Computed values

At the rev-vdW-DF2 level, SnZnSSe (R3m) shows a bulk modulus of 27 GPa.
In the lab, GeO2 (P3221) shows a formation enthalpy of -550 kJ/mol (298 K, thermochemical tables). At the MS2 level, quartz-type germania (remark: doubtful: it includes the strain energy of another functional's geometry) shows a formation energy of -1.61 eV/atom.
At the r2SCAN level, MoW4N5 (Amm2, orthorhombic) shows a density of states within about 0.4 eV of the Fermi level of 0.521 states/eV per atom.
At the PBE+D3(BJ) level, the neutral point defect V(Te) in HfSTe (P-6m2, hexagonal) (24-atom cell, chemical potentials of the pure elements) shows a formation energy of 1.93 eV.
In experiments on Te (A8, P3121), the work function is 4.76 eV (photoelectric). At the HSEsol level, a (0001) slab of trigonal tellurium (P3121, trigonal) (slab thickness = 9.9 Å) shows a work function of 4.74 eV.
At the PBE level, a (100) slab of In3P2Sb (I-4m2, tetragonal) (slab thickness = 6.5 Å) (remark: doubtful: it includes the strain energy of another functional's geometry) shows a surface energy of 0.49 J/m2.
According to SevenNet-l3i5 (machine-learned potential), a (100) slab of thorium oxyselenide (P4/nmm, tetragonal) (slab thickness = 10.0 Å) has a surface energy of 0.93 J/m2.
At the MACE-MPA-0 (machine-learned potential) level, the neutral point defect V(Sr) (18-fold site) in Al9Sr5 (R-3m, rhombohedral) (28-atom supercell, Sr-rich conditions) shows a formation energy of 1.72 eV.
According to rev-vdW-DF2, a (100) slab of NbTaN2 (Imm2, orthorhombic) (slab thickness = 8.9 Å) has a density of states within about 0.2 eV of the Fermi level of 0.535 states/eV per atom.
When CaGe2 (R-3m) is measured, a = 3.949, c = 30.72 Å (C12). According to r2SCAN, 6R-calcium digermanide has a lattice constant a of 4.004 Å and a lattice constant c of 30.37 Å.
According to PBEsol, ScCsF4 (I-4m2, tetragonal) has a lattice constant a of 8.109 Å, a lattice constant c of 3.700 Å, a density of 3.465 g/cm³, a mean distance to the nearest neighbour of 2.096 Å and a shortest distance between two atoms of 1.914 Å.
According to PBE, As substituting for S (site 2 of 2) in Mg3S2Se (P3m1) (1 in 8) (remark: doubtful) has a net spin moment of the cell of 1 μB.
According to MACE-MPA-0 (machine-learned potential), a (11-20) slab of InAlN2 (R-3m, rhombohedral) (slab thickness = 7.6 Å) has a surface energy of 1.52 J/m2.
At the r2SCAN level, Sn2Si3C2Ge3 (Cm, monoclinic) shows a density of states within about 0.2 eV of the Fermi level of 0.087 states/eV per atom.
At the WC level, a sheet of Mo3TeSe5 (remark: doubtful: the cell and its end members may not have kept one structure) shows an energy of mixing from MoTe2 and MoSe2 as such sheets of 6.100 meV/atom.
According to LDA, a 2D slab of graphite (carbon) (P63/mmc, hexagonal) (3L) has a cleavage energy of 0.14 J/m2.
At the RPBE level, a (100) slab of tetragonal tin monophosphide (slab thickness = 11.5 Å) shows a theoretical band gap of 0.00 eV.
At the PBEsol level, a (100) slab of WTaN2 (Imm2, orthorhombic) (slab thickness = 8.8 Å) (remark: doubtful: it includes the strain energy of another functional's geometry) shows a surface energy of 2.57 J/m2.
At the r2SCAN level, Co2LaGe2 (I4/mmm, tetragonal) shows a density of states within about 0.2 eV of the Fermi level of 0.730 states/eV per atom.
Experimentally, Al2O3 (R-3c) has a mean surface energy of 1 J/m² (from equilibrium with liquid nickel, sessile drop). At the PBE level, a (10-11) slab of corundum (aluminum oxide) (slab thickness = 4.0 Å) shows a surface energy of 1.87 J/m2.
At the PBEsol level, the neutral point defect C(i) in TiSiC2 (P63mc, hexagonal) (32-atom cell, chemical potentials of the pure elements) (remark: doubtful: it includes the strain energy of another functional's geometry) shows a formation energy of 1.50 eV.
At the PBE+D3(BJ) level, the (010) surface of In2Al2N3P (Cm) (8.8 Å film) shows an ionization energy of 5.30 eV.
At the rev-vdW-DF2 level, a 2D slab of MoWO6 (Pm, monoclinic) (1 layer thick) (remark: doubtful) shows an ionization energy of 9.00 eV.
According to PBE, the point defect Sc(Zr) in HZO (P21, monoclinic) (substituted fraction x = 1/4) (remark: doubtful: the moment doesn't fit the electron count, so bands are partly filled on this k-mesh) has a net spin moment of the cell of 0.609 μB and a largest spin moment on one atom of 0.095 μB.